Calculated properties

| formula | space group | case | experiment | theory | remark | result |
|---|---|---|---|---|---|---|
| tetragonal strontium magnesium tungstate | - | uniaxial strain ∥ [001]: +1.6% | unstrained Sr2MgWO6 (I4/m): optical gap 3.6 eV (at room temperature, from the onset of optical absorption) | HSE06@PBE | - | calculated bandgap 4.87 eV |
| Mg3CdS4 | Amm2 | - | - | DFT (PBEsol) | - | crystal density 2.698 g/cm³; average nearest-neighbor distance 2.443 Å; lattice parameter a 4.092 Å; lattice parameter b 9.661 Å; unit cell dimension c 9.763 Å; mean S-site bond distance (CN = 4) 2.468 Å |
| In2PAs | Cm | uniaxial strain ∥ [100]: +2% | - | GFN1-xTB (tight binding) | - | strain energy per atom 1.932 meV per atom; uniaxial stress σ (positive in tension) 1.149 GPa |
| Ti2CaBaO6 | Amm2 | - | - | DFT (LDA) | - | me* 0.65 m0 |
| GaPb3 | P63/mmc | +3% biaxial strain in the (0001) plane | - | MACE-MPA-0 (machine-learned potential) | - | mean atomic volume 29.7 Å3/atom |
| Pt3Mg3As4 | P-43m | - | - | PET-OMat-S (machine-learned potential) | without LO-TO splitting | maximum zone-center phonon frequency (no LO-TO splitting) 245 1/cm |
| InGaP2 | P3m1 | - | - | PET-OMAD-S (machine-learned potential) | - | VRH shear modulus G 34.54 GPa; Young's modulus (Voigt–Reuss–Hill average) 88.88 GPa; elastic stiffness c11 114.9 GPa; elastic stiffness c12 49.76 GPa; elastic stiffness c13 36.87 GPa; elastic stiffness c33 149.2 GPa |
| Sn2VWS8 | C2/m | - | - | DFT (PBEsol) | - | lattice parameter a 12.28 Å; lattice parameter b 7.589 Å; unit cell dimension c 6.535 Å; crystal density 4.649 g/cm³; average nearest-neighbor distance 2.396 Å; β angle of the conventional unit cell 121.3 ° |
| Fe4P | Pm-3m | - | - | DFT (LDA) | - | ΔEf 0.50 eV atom⁻¹ |
| manganese thiophosphate | C2/m | -4.5% uniaxial deformation along [100], cell otherwise fixed | - | DFT (LDA) | - | magnetization M 0.00 μ_B/atom |
| Ag4Hg2Cl5Br | P3m1 | - | - | DFT (PBE) | doubtful: the gap is so narrow that the bands may be crossed or inverted | calculated bandgap 0.09 eV |
| GaInSSe | P-6m2 | (0001) in-plane biaxial strain of +0.75% | - | PBE+D3(BJ) | - | perpendicular strain ε⊥ along the (0001) normal -0.544 % |
| gallium monophosphide | R-3m | - | - | DFT (PBE) | doubtful: it includes the strain energy of another functional's geometry | relative energy vs. the sphalerite-type polymorph 120.5 meV per atom |
| ScB7N8 | Cm | uniaxial strain ∥ [010]: +3% | - | DFT (LDA) | doubtful | mh* (harmonic average over directions) 1.965 m0 |
| cubic strontium tin oxide | - | - | SrSnO3 (Pnma): volume 13.07 Å³/atom (diffraction) | SCAN | - | mean atomic volume 13.4 Å3/atom |
| IrCoSi4 | R-3m | - | - | PET-OMat-S (machine-learned potential) | - | elastic stiffness c44 62.76 GPa; ν_VRH 0.373; polycrystalline longitudinal sound velocity 5.698 km/s; transverse wave speed cT in a polycrystalline solid 2.562 km/s; elastic-constant Debye temperature TD 354.8 K |